{"compound": "rock-salt LuBi", "system": "(001) surface, 9.2 Å film", "method": "LDA", "remark": "doubtful", "work function φ [eV]": 4.07}
{"compound": "triclinic Zn6SSe5", "space_group": "P1", "system": "neutral Zn vacancy (site 4 of 6), 24-atom cell", "method": "LDA", "remark": "doubtful", "net spin magnetic moment per cell [μB]": 0.365, "highest spin magnetic moment among all atomic sites [μB]": 0.049}
{"compound": "rhombohedral B6P", "space_group": "R-3m", "system": "neutral B vacancy (next to 5 B and 1 P), 28-atom cell", "method": "r²SCAN", "remark": "doubtful: the moment doesn't fit the electron count, so bands are partly filled on this k-mesh", "calculated largest spacing between adjacent energy levels near the Fermi level [eV]": 0.693, "calculated electronic gap between occupied and empty levels [eV]": 0.000, "expt.": "undoped B6P (boron carbide type, R-3m): band gap = 3.3 eV (300 K, indirect, E perpendicular to c, optical absorption)"}
{"compound": "Sr6SnGeO2", "space_group": "P4/mmm", "method": "GGA-PBE", "remark": "doubtful: it includes the strain energy of another functional's geometry", "formation energy from the elements [eV per atom]": -1.43}
{"compound": "orthorhombic ordered Sn0.5Si0.5O2", "space_group": "Cmmm", "system": "neutral antisite Si on the Sn sublattice, 24-atom cell", "method": "r²SCAN", "average outward relaxation of the first-neighbor shell around the defect [angstrom]": -0.164, "maximum host-atom displacement Δr_max [angstrom]": 0.232}
{"compound": "BaSrCl4", "space_group": "P4/mmm", "system": "(101) surface, 12.3 Å film", "method": "GGA-PBE", "electron affinity [eV]": 1.87}
{"compound": "trigonal Ta2CN", "space_group": "P3m1", "method": "LDA", "D(E) averaged from about 0.2 eV below to about 0.2 eV above E_F [states/eV per atom]": 0.579}
{"compound": "tetragonal FeCoNi", "space_group": "I4mm", "method": "SevenNet-0 (machine-learned potential)", "remark": "doubtful: it relaxed to a cell whose proportions differ from the given one's by over 8%", "Hill shear modulus [GPa]": 43.00, "Young's modulus E in the Hill approximation [GPa]": 103.2, "elastic stiffness c11 [GPa]": 116.9, "elastic stiffness c12 [GPa]": -4.09, "elastic stiffness c13 [GPa]": 51.52, "elastic stiffness c33 [GPa]": 97.76, "expt.": "FeCoNi (alloy, Fm-3m): shear modulus = 65 GPa (isotropic average from single-crystal sound velocities), Young's modulus = 174 GPa (isotropic average from single-crystal sound velocities)"}
{"compound": "tetragonal ordered Mg0.5Zn0.5O", "space_group": "I41/amd", "system": "(001) surface, 4.3 Å film", "method": "LDA", "remark": "doubtful: it includes the strain energy of another functional's geometry", "γ_surf [J m-2]": 1.09}
{"compound": "CaF2", "space_group": "I4/mmm", "system": "under +1% of biaxial strain in the (001) plane", "method": "GGA-PBE", "length of lattice vector a [angstrom]": 3.939, "unit-cell parameter c [angstrom]": 5.477}
{"compound": "ZrTi7N4", "space_group": "Amm2", "system": "(010) surface, 7.0 Å film", "method": "r²SCAN", "D(E) averaged from about 0.2 eV below to about 0.2 eV above E_F [states/eV per atom]": 0.729}
{"compound": "BPC2", "system": "(110)-cut slab, about 11 Å thick ({112} on the underlying tetragonal axes), with In for the outermost B", "method": "GGA-PBEsol", "VBM depth below vacuum [eV]": 4.58}
{"compound": "Pb4S3Se", "space_group": "R-3m", "method": "GGA-PBEsol", "cell volume per atom [Å^3/atom]": 26.3}
{"compound": "triclinic ordered Ta0.5Nb0.5WSi4", "space_group": "P-1", "method": "LDA", "D(E) averaged from about 0.4 eV below to about 0.4 eV above E_F [states/eV per atom]": 0.244}
{"compound": "rhombohedral Si3C", "space_group": "R3m", "system": "(11-20) surface, 6.8 Å film", "method": "GGA-PBE", "D(E) averaged from about 0.2 eV below to about 0.2 eV above E_F [states/eV per atom]": 0.265}
{"compound": "tetragonal Ta4Zn5", "space_group": "I4/mmm", "system": "Ag dopant on a Zn site (12-fold site), 10% Ag", "method": "GGA-PBE", "D(E) averaged from about 0.4 eV below to about 0.4 eV above E_F [states/eV per atom]": 0.507}
{"compound": "KSnAs", "space_group": "P63mc", "system": "(10-10) surface, 3.6 Å film", "method": "r²SCAN", "calculated VBM–CBM gap [eV]": 0.69, "expt.": "bulk KSnAs (P63mc): optical gap = 0.65 eV (from a Tauc plot for an indirect gap, at an unstated temperature, by diffuse reflectance)"}
{"compound": "rhombohedral InGaZnO4", "space_group": "R3m", "system": "Pb dopant on a Ga site, 1 in 4", "method": "PBE+D3", "remark": "doubtful", "net spin magnetic moment per cell [μB]": 0.001, "highest spin magnetic moment among all atomic sites [μB]": 0.000}
{"compound": "cubic Rb2SnBr6", "method": "GGA-PBE", "calculated largest spacing between adjacent energy levels near the Fermi level [eV]": 2.156, "calculated electronic gap between occupied and empty levels [eV]": 1.321}
{"compound": "InGaAl2N4", "space_group": "Cm", "system": "(010) surface, 6.5 Å film", "method": "PBE0@PBE", "calculated VBM–CBM gap [eV]": 3.42}
{"compound": "LiAg3Cl4", "space_group": "C2/m", "method": "PET-OMat-S+D3(BJ) (machine-learned potential)", "cell volume per atom [Å^3/atom]": 19.8}
{"compound": "monoclinic TaWTe4", "space_group": "Cm", "system": "two-dimensional crystal, 2 layers", "method": "PBE+D3(BJ)", "mean nearest-neighbour (NN) spacing [angstrom]": 2.731, "thickness d from the bottommost to the topmost atom [angstrom]": 10.56, "mean spacing of neighbouring layers [angstrom]": 6.733}
{"compound": "rutile-type MoO2", "system": "(001) surface, 5.4 Å film", "method": "r²SCAN", "γ_surf [J m-2]": 1.32}
{"compound": "rhombohedral GaAl3As3Bi", "space_group": "R3m", "system": "(11-20) surface, 4.1 Å film", "method": "HSE", "VBM depth below vacuum [eV]": 5.67}
{"compound": "Si2CGe", "space_group": "Pmn21", "method": "GGA-PBEsol", "D(E) averaged from about 0.2 eV below to about 0.2 eV above E_F [states/eV per atom]": 0.132}
{"compound": "tetragonal ordered InAs0.6Sb0.4", "space_group": "I-4m2", "system": "(100) surface, 4.4 Å film", "method": "GGA-PBEsol", "γ_surf [J m-2]": 0.42}
{"compound": "In2Ga2AlAs5", "space_group": "R3m", "method": "GGA-PBE", "length of lattice vector a [angstrom]": 4.189, "unit-cell parameter c [angstrom]": 51.39, "density ρ [g/cm³]": 4.915, "mean nearest-neighbour (NN) spacing [angstrom]": 2.534, "closest atom–atom distance [angstrom]": 2.482}
{"compound": "monoclinic ZrSe2", "space_group": "P21/c", "system": "Ta dopant on a Zr site, 12.5% Ta", "method": "HSE", "calculated electronic gap between occupied and empty levels [eV]": 0.469, "net spin magnetic moment per cell [μB]": 1, "highest spin magnetic moment among all atomic sites [μB]": 0.666}
{"compound": "CaCu5-type LaCu5", "space_group": "P6/mmm", "method": "GGA-PBE", "D(E) averaged from about 0.4 eV below to about 0.4 eV above E_F [states/eV per atom]": 0.624}
{"compound": "orthorhombic TiSi", "space_group": "Cmmm", "system": "(100) surface, 5.5 Å film", "method": "WC", "γ_surf [J m-2]": 1.89}
{"compound": "β-SiC", "system": "(110) surface, 7.7 Å film, hydrogen-capped", "method": "LDA", "calculated minimum direct band gap [eV]": 2.111, "expt.": "bulk SiC (3C, F-43m): smallest direct gap = 6.0 eV (298 K)"}
{"compound": "In5GaSbPAs4", "space_group": "Pm", "method": "GGA-PBE", "cell volume per atom [Å^3/atom]": 29.2}